LiEuGe2 (Pnma): theory against experiment

Volume
- calculated, r2SCAN meta-GGA: 21.51 Å³/atom
- calculated, PBE+U: 22.6 Å³/atom
- expt.: 22.07 Å³/atom (200 K, diffraction)